Calculated properties

When BaLi2AgZn (I4mm) is calculated with AM05, the mean atomic volume is 24.4 Å^3/atom. When Li2Nb2Se3S (P3m1) (+3% axial strain in the [11-20] direction) is calculated with Hartree-Fock, the calculated band-gap energy is 5.00 eV. When NaO2Cl (C2/c) is calculated with MACE-MPA-0 (machine-learned potential), the mean atomic volume is 15.9 Å^3/atom. We ran r2SCAN on TiSi3C4 (Pmm2) ((001)-plane biaxial strain: -0.5%) and found that its total (electronic + ionic) dielectric constant is 13.7. When LuYO3 (P2/m) is calculated with PBEsol, the bulk modulus K is 157 GPa. We ran mBEEF on Sc4BiSb3 (Cmmm) and found that its mean atomic volume is 25.7 Å^3/atom. We ran r2SCAN on potassium tin tribromide (R3c) and found that its mean atomic volume is 38.7 Å^3/atom. When W3V (P4/mmm) is calculated with r2SCAN, the second-order elastic constant C33 is 496.9 GPa, the second-order elastic constant C44 is 118.2 GPa, the VRH Poisson's ratio is 0.307, the longitudinal wave velocity of the polycrystalline aggregate is 5.324 km/s, the transverse sound velocity vt of the polycrystalline aggregate is 2.809 km/s and the Debye temperature ΘD from the average sound velocity is 376.8 K. We ran HSE06 on K4H2ClBr (P2/m) (at 4 GPa) and found that its calculated band-gap energy is 5.21 eV. We ran HSE06 on güggenite (MgCu2O3) and found that its mean atomic volume is 10.1 Å^3/atom. Experimentally, MgCu2O3 (Pmmn) has a volume of 9.94 Å³/atom (diffraction). We ran N12 on LaAuO2 (R-3m) ((0001)-plane biaxial strain: +0.5%) and found that its calculated band-gap energy is 2.74 eV. We ran HSE06 on Zn2SeS (P-4m2) (remark: doubtful: it includes the strain energy of another functional's geometry) and found that its ZnS–ZnSe mixing energy (F-43m endmembers as reference) is 9.287 meV/atom.